First-principles data

[r2SCAN] NiCdK₂F₆ (space group Fm3̄m): average volume per atom = 14.7 Å3/atom
[HSEsol] BiNa₂K (space group Fm3̄m): average volume per atom = 29.7 Å3/atom
[PBE] AlPdLi₂ (space group F4̄3m): average volume per atom = 14.2 Å3/atom [experiment: volume 13.72 Å³/atom (diffraction)]
[r2SCAN] CsFe₂P₂O₈ (space group I4̄2m): average volume per atom = 19.9 Å3/atom
[r2SCAN+D4] PCl₆I (space group P4̄2₁m): average volume per atom = 30.9 Å3/atom
[r2SCAN+rVV10] GeAs2Te4 (space group R-3m): average volume per atom = 27.5 Å3/atom
[r2SCAN] Co₂Fe₅Si (space group Fm3̄m): average volume per atom = 11.3 Å3/atom
[r2SCAN] IrVAs (space group Pnma): average volume per atom = 14.9 Å3/atom
[PBE] barium orthothiosilicate (Ba₂SiS₄) (space group P2₁/m): average volume per atom = 27.8 Å3/atom
[r2SCAN] CoHf₄P (space group I422): average volume per atom = 17.8 Å3/atom
[r2SCAN] Rh₃Y₂Si₅ (space group Ibam): average volume per atom = 16.3 Å3/atom
[r2SCAN] Co₂CaGe₂ (space group I4/mmm): average volume per atom = 15.9 Å3/atom